First-principles data

| Formula | Symmetry | Case | experiment | Functional | Remark | Result |
|---|---|---|---|---|---|---|
| HfMoN2 | P-6m2, no. 187 | - | - | r²SCAN | doubtful | mean distance from the Hf site to its 6 nearest neighbours 2.278 Å |
| titanium orthosilicate | Pmc2_1, no. 26 | - | - | PBEsol | - | density 2.067 g/cm³; mean distance to the nearest neighbour 1.683 Å; lattice constant a 5.630 Å; lattice constant b 7.634 Å; lattice constant c 5.231 Å; mean distance from the Ti site to its 4 nearest neighbours 1.803 Å |
| Sn3Ge | C2/m, no. 12 | +1.5% uniaxial strain along [100] | - | PBEsol | - | volume 24.9 Å³/atom |
| TiWRuCu | P4mm, no. 99 | - | - | PBE | without LO-TO splitting | highest zone-center phonon frequency 263 cm-1 |
| Y4Pd4AlBi | P4/m, no. 83 | - | - | PBE | - | volume 22.3 Å³/atom |
| In4Al2P5Sb | Cm | - | - | PBEsol+D3 | doubtful: the gap is so narrow that the bands may be crossed or inverted | theoretical smallest direct gap 0.060 eV |
| PdMg | P4/mmm, no. 123 | - | PdMg (Pm-3m): volume 15.19 Å³/atom (diffraction) | PBEsol | - | volume 15.5 Å³/atom |
| PtCo2Ni | P3m1, no. 156 | -1.6% uniaxial strain along [1-100] | - | PBEsol | - | mean transverse strain 0.473 % |